Calculated properties

α-elemental tin was studied in HSE12, where its density of electronic states g(E) within roughly 0.4 eV on either side of the Fermi level equals 0.029 states/eV per atom.

The v_Co⁰ defect in NbCo2Pt (P4/mmm) (32-atom simulation cell) was studied in r²SCAN, where its mean radial displacement of the defect's first coordination shell (positive outward) equals -0.007 angstrom and its max. displacement of host atoms equals 0.069 angstrom.

Within HSE06, the (010) surface of TiTaO4 (P2/c) (16.9 Å thin film) (remark: doubtful) is found to have a computed band gap E_g of 1.7 eV.

The Cu_Ag defect in Pt3Ag (P-6m2) (1/9 substitution) was studied in r²SCAN+SOC (remark: doubtful: it includes the strain energy of another functional's geometry), where its ΔE_sub equals -0.1 eV.

Within PBEsol, a neutral Fe-on-Al antisite in Ru2FeAl (P4/mmm) (32-atom cell, from the pure elements) is found to have a formation energy of 1.9 eV.

The (110) surface of Sn5S6 (C2/m) (11.8 Å film) was studied in HISS (remark: doubtful: the cells may differ in a second way, such as a distortion that only some of them made, so their differences needn't come from the stated change), where its computed band gap E_g equals 1.6 eV.

Ge3Si2C3 (Fmm2) was studied in HSE06, where its unit-cell parameter a equals 6.689 angstrom, its b lattice parameter equals 6.769 angstrom and its cell length c equals 9.401 angstrom.

When InSe (P63/mmc) is measured, the band gap is 1.27 eV (300 K, optical absorption). β-indium(II) selenide was studied in PBEsol+D3, where its computed widest gap in the density of states around E_F equals 0.373 eV and its computed gap between the highest occupied and lowest unoccupied levels equals 0.373 eV.

The Rh_Ga⁰ defect in Li2RhGa (F-43m) (32 atoms per supercell, pure elements as reference) was studied in LDA (remark: doubtful), where its formation energy equals 1.8 eV.

The Mo_V defect (6-fold site) in NbV2 (P63/mmc) (dopant: Mo, 12.5%) was studied in HSE06, where its density of electronic states g(E) within roughly 0.4 eV on either side of the Fermi level equals 0.516 states/eV per atom.

The (110) surface of sellaite (magnesium difluoride) (9.8 Å thin film) was studied in HSE06, where its mean NN distance equals 1.949 angstrom, its film thickness measured between the outermost atomic centers equals 9.112 angstrom and its shortest interatomic distance d_min equals 1.896 angstrom.

Within PBEsol, Pt2AgB (R3m) is found to have a lowest ω_opt(Γ) (< 0 if imaginary) of 69.40 cm⁻¹.

Within r²SCAN, a neutral Cr-on-Na antisite in Na2CrO4 (I-42m) (28-atom cell) is found to have a net spin magnetization integrated over the cell of 5 μB and a maximum spin magnetic moment on a single atom of 2.695 μB.

The Co_Ca defect in fluorite calcium difluoride (1/8 substitution) was studied in PBEsol, where its unit-cell parameter a equals 5.362 angstrom, its mean dopant–neighbour distance over the 8 closest atoms equals 2.230 angstrom and its ΔV_atom/V_atom equals -3.188 %.

Within PET-MAD-S 1.6 (machine-learned potential), Ca4ZrPd5 (P4/mmm) is found to have a volume of 21 A^3/atom.

Within r²SCAN, the (001) surface of GdS2 (P21/c) (3.9 Å film) is found to have a total magnetic moment per atom of 2.3 Bohr magnetons per atom.

BaMnAlIn2 (P4/mmm) was studied in PET-OMat-S (machine-learned potential), where its shear modulus (VRH average) equals 35.51 GPa, its Hill-averaged Young's modulus equals 85.56 GPa, its ν_H equals 0.205, its aggregate compressional wave velocity V_P equals 4.037 km s⁻¹, its transverse acoustic velocity v_T in polycrystalline form equals 2.460 km s⁻¹ and its Debye temperature from elastic constants equals 275.2 K.

Within r²SCAN+rVV10, the v_Ni⁰ defect in MnFe5CoNi (Immm) (32-atom simulation cell) is found to have a density of electronic states g(E) within roughly 0.4 eV on either side of the Fermi level of 0.661 states/eV per atom, a DOS spin polarization near E_F of -49.30 %, a net spin magnetization integrated over the cell of 77.59 μB and a maximum spin magnetic moment on a single atom of 3.187 μB.

Within HSE12s, YCuMnGe2 (I-4m2) is found to have a density of electronic states g(E) within roughly 0.4 eV on either side of the Fermi level of 0.281 states/eV per atom, a DOS spin polarization near E_F of -38.97 % and a maximum spin magnetic moment on a single atom of 4.206 μB.

Within HISS, the (11-20) surface of Cd2Zn3S2Te3 (R3m) (8.4 Å thin film) is found to have an EA of 3.5 eV.

Within r²SCAN, the (010) surface of Cu2CdIn2Se5 (Cm) (4.1 Å thin film) is found to have a computed minimum direct band gap of 1.072 eV.

Within HSE06, the v_Pd⁰ defect (site 2 of 3) in Pd3Al (P4/mbm) (32-atom simulation cell) is found to have a density of electronic states g(E) within roughly 0.4 eV on either side of the Fermi level of 0.366 states/eV per atom.

Within r²SCAN, the (010) surface of TlHgCl3 (Pnma) (6.4 Å film) (remark: doubtful: it includes the strain energy of another functional's geometry) is found to have a surface energy of 0.1 J m-2.

The Te_Hg⁰ defect in Hg2NiTeO6 (R-3) (40-atom simulation cell) was studied in PBEsol+DMFT (remark: not the ground state), where its largest screened d-shell local moment in the paramagnetic phase equals 1.858 μB and its instantaneous d-shell moment (maximum over sites) equals 1.899 μB.